Calculated properties

| Crystal | Space group | System | Functional | Remark | Result | measured |
|---|---|---|---|---|---|---|
| AuLiSe | P4/mmm | - | DFT (PBEsol) | - | volumetric mass density 7.014 g/cm3; mean distance to the closest neighbouring atom 2.492 Å; a-axis lattice constant 3.716 Å; cell parameter along the c axis 4.850 Å; average distance from the Au site to its 2 nearest neighbors 2.425 Å | - |
| WPtS₄ | C2/m | - | PET-OMAD-S (machine-learned potential) | doubtful: it includes the strain energy of another functional's geometry | ΔE_f -0.38 eV per atom | - |
| SrCaRu₂O₆ | P4/mmm | - | vdW-DF-cx | doubtful | DOS near E_F (about ±0.2 eV) 0.660 states/eV per atom; spin polarization near the Fermi level 10.27 % | - |
| Sr₂Mn₂O₅ | Pbam | ISPIN = 1 | DFT (PBEsol) | - | E − E_FM (FM-initialized reference) 1047 meV per Mn atom | - |
| Mn₂AgAl | P4/mmm | moments aligned ferromagnetically | r2SCAN meta-GGA | doubtful: it includes the strain energy of another functional's geometry | ΔE_f 0.03 eV per atom | - |
| Sr2CuO3 | Immm | -0.75% uniaxial strain along [010] | revTPSS | - | DOS near E_F (about ±0.2 eV) 0.119 states/eV per atom | - |
| Hf₃Pt | P6₃/mmc | - | DFT (PBEsol) | - | DOS near E_F (about ±0.2 eV) 1.026 states/eV per atom | - |
| SrAl₄ | I4/mmm | - | rev-vdW-DF2+U | - | volume per atom 22.1 Å^3/atom | - |
| W₃MoS₈ | P6̄m2 | - | r2SCAN+rVV10 | - | volume per atom 18.1 Å^3/atom | - |
| GeSiO4 | P21 | +1.6% uniaxial strain along [001], other dimensions held | DFT (PBEsol) | - | electron band mass 0.57 m₀ | - |
| LiPtGa₂ | Fm3̄m | - | DFT (PBEsol) | - | lowest zone-center optical phonon frequency (negative if imaginary) 136.6 cm⁻¹ | - |
| InGa3Al2N6 | Cm | +3% biaxial strain in the (001) plane | DFT-LDA | - | energy relative to the unstrained structure 20.67 meV per atom; ⟨σ_∥⟩ (tension positive) 9.483 GPa | - |
| MoGe2 | Pnma | +3% uniaxial strain along [001] | r2SCAN meta-GGA | - | DOS near E_F (about ±0.4 eV) 0.138 states/eV per atom; energy relative to the unstrained structure 13.25 meV per atom; σ (uniaxial, tension positive) 8.897 GPa | - |
| PbSi₅Ge₆ | P3m1 | uniaxially strained by -1.5% along [0001] | PET-OMAD-S (machine-learned potential) | - | volume per atom 22.5 Å^3/atom | - |
| rock-salt hafnium nitride | - | - | DFT (PBE) | - | second-order elastic constant C44 120.0 GPa; Poisson's ratio (Voigt–Reuss–Hill average) 0.255; polycrystalline longitudinal sound velocity 5.941 km/s; shear sound speed (polycrystalline) 3.408 km/s; Debye temperature Θ_D from the average sound velocity 497.0 K | C44 150 GPa (295 K, neutron scattering), Poisson's ratio 0.25 (cubic), Debye temperature 421 K (B1, calorimetric, computed per mole of metal atoms, not per mole of all atoms, low-temperature specific heat) |
| BiSbTe₃ | - | two-dimensional crystal | DFT (PBE) | - | mean distance to the closest neighbouring atom 3.081 Å; thickness between the outermost atoms 7.492 Å; a-axis lattice constant 4.372 Å; average distance from the Te site to its first coordination shell 3.146 Å | - |